[PET-MAD-S 1.6 (machine-learned potential)] TaRu3 in P63/mmc: atomic volume = 14.6 A^3/atom
[r²SCAN+SOC] Mo1 Ta1 W2 in Imm2: atomic volume = 16.3 A^3/atom
[MS-PBEl] Cu4 Ir1 Ta1 in F-43m: atomic volume = 12.4 A^3/atom
[r2SCAN meta-GGA] Al1 Co3 Hf2 in P63/mmc: atomic volume = 13.9 A^3/atom
[PET-MAD-S 1.6 (machine-learned potential)] As2 La2 Rh1 in P63/mmc: atomic volume = 24.5 A^3/atom
[r²SCAN+rVV10] Cd2 Mn3 Sc2 Zn2 in Fmm2: atomic volume = 15.4 A^3/atom
[EAM (force field)] Au8 Cu1 in I4/mmm: atomic volume = 16.1 A^3/atom
[DFT (PBEsol)] Au2 S4 Sn1 Sr1 in I222: atomic volume = 24.4 A^3/atom
[DFT (PBEsol)] Co2 Ge3 in C2/c: atomic volume = 14.4 A^3/atom
[r2SCAN meta-GGA] Ga1 La1 O3 in Imma: atomic volume = 11.8 A^3/atom [expt.: Ga1 La1 O3 (Pnma): volume = 11.78 Å³/atom (diffraction)]
[LAK] O4 Sr1 Y2 in Fd-3m: atomic volume = 17.1 A^3/atom [expt.: O4 Sr1 Y2 (Pnma): volume = 14.58 Å³/atom (diffraction)]
[MEAM (force field)] Mn2FeCo7 in P1: atomic volume = 11.3 A^3/atom